r²SCAN predicts that NaLiZrSe3 [C2/m] (+1.6% biaxial strain in the (001) plane, other dimensions held) has a theoretical smallest direct gap of 1.753 eV.

PBEsol predicts that SrMgAu2In2 [P-3m1] has a formation energy of -0.53 eV/atom.

PBEsol gives CsNbS2 [P-6m2] a volume of 21.6 Å³/atom.

MS2 predicts that CoPS (cobalt phosphosulfide) [Pmn21] (remark: doubtful) has an electron effective mass of 0.84 m_e.

PBEsol predicts that CsAcSSe [R3m] (remark: doubtful) has a hole mass (harmonic mean over directions) of 0.882 m_e.

PBEsol predicts that LiSnBr3 [P21/m] (+1.12% shear strain between [100] and [010]) has an energy relative to the unstrained cell of 0.021 meV/atom and a shear stress of 0.020 GPa.

PBE0-1/3 gives Hg2Tl4ClF3 [C222] a theoretical band gap of 3.15 eV.

HSE12s gives NbInSn [Cmcm] a theoretical band gap of 0.00 eV.

HSE12+SOC gives Al7P3AsSb3 [R3m] a theoretical smallest direct gap of 1.160 eV.

HSE06 gives BaAuO2 [C2/m] a mean distance from the Ba site to its 6 nearest neighbours of 2.731 Å.

r²SCAN gives YLu3Zr2P6 [Amm2] a density of states within about 0.4 eV of the Fermi level of 0.254 states/eV per atom.

LDA predicts that TiGe2 (titanium digermanide) [I4/mmm] (on the lattice of MoGe2) (remark: without LO-TO splitting) has a highest zone-center phonon of 243 cm-1.

r²SCAN predicts that SrLa2F8 [C2/m] has a mean distance from La to its 8 nearest neighbours of 2.418 Å.

vdW-DF3-opt1 predicts that AgBi3S6 [P-1] has a volume of 24.1 Å³/atom.

rMS-RPBEl gives Fe2Ga2S5 [P-3m1] (+1.2% uniaxial strain along [11-20]) (remark: not the ground state) a magnetic moment of 0.89 μB/atom.

N12 predicts that V3W5 [Im-3m] (+1.5% biaxial strain in the (110) plane) has a volume of 14.9 Å³/atom.

MACE-MPA-0 (machine-learned potential) gives LuAlSi2O7 [C2] a volume of 11.0 Å³/atom.

LDA gives Nb2Al [I4/mmm] a volume of 16.7 Å³/atom.

RS-DDH gives Ag2TeI6 [R-3] a theoretical smallest direct gap of 2.459 eV.

rMS-RPBEl gives Cd2InN [P63/mmc] a formation energy of 0.55 eV/atom.

PBEsol gives MnNi2Al3 [P4/mmm] a density of 5.837 g/cm³, a mean distance to the nearest neighbour of 2.487 Å, a lattice constant a of 2.802 Å, a lattice constant c of 9.179 Å and a mean distance from the Ni site to its 8 nearest neighbours of 2.474 Å.

HSE06 gives MgAu2O4 [I41/a] a theoretical smallest direct gap of 2.951 eV.

LDA predicts that In2Bi2Se5 [P-3m1] has a volume of 25.5 Å³/atom.

r²SCAN predicts that NiAg3In2 [P-3m1] (remark: without LO-TO splitting) has a highest zone-center phonon of 158 cm-1.

PBEsol gives V2S5 [C2/c] a formation energy of -0.64 eV/atom.

M11 predicts that GeSi7 [Pmm2] has a theoretical band gap of 5.03 eV.

Experimentally, MgMoO4 (C2/m) has a band gap of 4.97 eV (single crystal, optical absorption edge). r²SCAN+rVV10 predicts that MgMoO4 (magnesium molybdate) [Cmcm] has a theoretical smallest direct gap of 4.356 eV.

PET-OMAD-S+D3(BJ) (machine-learned potential) predicts that β-PtO2 [Pnnm] (-4.5% uniaxial strain along [001], other dimensions held) has a lowest optical phonon at the zone centre (negative if imaginary) of 185.0 cm⁻¹.

DD-PBE0 predicts that ScGaAl2N4 [P-42m] (+1% biaxial strain in the (001) plane) has a theoretical band gap of 4.33 eV.

r²SCAN gives Pb2SnI6 [R-3m] a hole mass (harmonic mean over directions) of 2.327 m_e.

HSE06 predicts that Hg2Cd2Se3Te [Pm] (+1.5% biaxial strain in the (100) plane) has a theoretical band gap of 0.30 eV.

r²SCAN+rVV10 gives Ge6SSeTe4 [P3m1] a volume of 25.2 Å³/atom.